Simulation summary

Compound & Space group & lab value & Method & Remark & Highest-frequency Γ mode without LO–TO splitting [cm^-1] \\
\hline
Td-tungsten ditelluride & - & - & optB86b-vdW & without LO-TO splitting & 232 \\
sodium chloride & - & NaCl (Fm-3m): highest zone-centre phonon 164 cm⁻¹ (film, far-infrared transmission) & DFT-r2SCAN & without LO-TO splitting & 174 \\
Ba2YCu3O7 & Pmmm & - & optB86b-vdW & without LO-TO splitting & 577 \\
indium nitride & - & InN (F-43m): highest zone-centre phonon 457 cm⁻¹ (film, Raman scattering) & r2SCAN+D4 & without LO-TO splitting & 579 \\
1T-titanium diselenide & - & - & r2SCANh & without LO-TO splitting & 311 \\
trigonal rubidium iron molybdate & P-3m1 & - & PBE+U & without LO-TO splitting & 943 \\
Ta4AlC3 & P63/mmc & highest zone-centre phonon 685 cm⁻¹ (α, highest Raman-active mode, E1g, Raman spectroscopy) & PET-MAD, harmonic, on a structure that the potential relaxed and DFT didn't & without LO-TO splitting & 705 \\
inverse spinel nickel ferrite & Imma & NiFe2O4 (alloy, Fd-3m): highest zone-centre phonon 705 cm⁻¹ (295 K, polarized Raman) & r2SCANh & without LO-TO splitting & 711 \\
rock-salt indium monotelluride & - & - & DFT-HSE06 & without LO-TO splitting & 79 \\
M-type hexaferrite BaFe12O19 & - & BaFe12O19 (M-type hexaferrite (magnetoplumbite), P63/mmc): highest zone-centre phonon 720 cm⁻¹ (film, Raman scattering) & r2SCAN+U, harmonic & without LO-TO splitting & 717 \\
spinel zinc thiochromite & Fd-3m & - & PBE0 & without LO-TO splitting & 390 \\
AlB2-type MgB2 & P6/mmm & - & r2SCAN+D3 & without LO-TO splitting & 716 \\
zinc-blende GaSb & F-43m & highest zone-centre phonon 225.6 cm⁻¹ (zinc blende, Raman scattering) & OFR2 & without LO-TO splitting & 226 \\
hexagonal CInTi2 & P6_3/mmc & - & DFT-PBE & without LO-TO splitting & 624 \\
rock-salt PbTe & Fm-3m & highest zone-centre phonon 31.46 cm⁻¹ (rocksalt, 296 K, inelastic neutron scattering) & B3LYP & negative for an imaginary frequency, so the structure is unstable in this method; without LO-TO splitting & -47 \\
monoclinic sodium trititanate & P2_1/m & - & PBE+D3 & without LO-TO splitting & 891 \\
312 MAX phase C2GeTi3 & - & highest zone-centre phonon 664 cm⁻¹ (highest Raman-active mode, A1g, Raman spectroscopy) & optB88-vdW & without LO-TO splitting & 659 \\
bromellite (beryllium oxide) & - & highest zone-centre phonon 1097 cm⁻¹ (bromellite, Raman) & HSE06+D3 & without LO-TO splitting & 914 \\
cubic thallium(I) iodide & - & zone-centre TO phonon 52 cm⁻¹ (CsCl type) & r2SCAN-L & without LO-TO splitting & 26 \\
CsCl-type thallium(I) chloride & - & zone-centre TO phonon 63.7 cm⁻¹ (single crystal, 298 K) & DFT (LDA) & without LO-TO splitting & 64 \\
1T-VSe2 & P-3m1 & - & revPBE+D3 & without LO-TO splitting & 359 \\
chalcopyrite copper indium sulfide & - & highest zone-centre phonon 328 cm⁻¹ (infrared spectroscopy) & PBE+D3 & without LO-TO splitting & 320 \\
orthorhombic silver(I) tungstate & Pnn2 & Ag2WO4 (Fd-3m): highest zone-centre phonon 912 cm⁻¹ (powder, micro-Raman) & vdW-DF3-opt2 & without LO-TO splitting & 850 \\
aluminum arsenide & - & highest zone-centre phonon 363 cm⁻¹ (zinc blende, Raman) & DFT (LDA) & without LO-TO splitting & 358 \\
rhombohedral rubidium chlorate & R3m & - & HSEsol & without LO-TO splitting & 1014 \\
CaF2 & Fm-3m & highest zone-centre phonon 320 cm⁻¹ (fluorite, Raman spectroscopy) & revTPSS & without LO-TO splitting & 314 \\
monoclinic CoLi3MnNiO6 & C2 & - & optB88-vdW & without LO-TO splitting & 576 \\
hcp Zn & P63/mmc & highest zone-centre phonon 4.57 THz (hcp, 80 K, Γ3+ mode) & HSEsol & without LO-TO splitting & 138 \\
olivine lithium nickel phosphate & - & - & optB88-vdW & without LO-TO splitting & 1071 \\
tetragonal EuPd2Si2 & I4/mmm & highest zone-centre phonon 339 cm⁻¹ (tetragonal ThCr2Si2-type, single crystal, 300 K, Raman scattering) & r2SCAN+D4 & without LO-TO splitting & 364 \\
tetragonal erbium phosphate & - & highest zone-centre phonon 1060 cm⁻¹ (single crystal, 295 K, polarised Raman scattering) & BEEF-vdW & without LO-TO splitting & 1014 \\
rock-salt RbI & Fm-3m & RbI (Fm-3m): highest zone-centre phonon 76 cm⁻¹ (film, far-infrared transmission) & B3LYP & without LO-TO splitting & 62 \\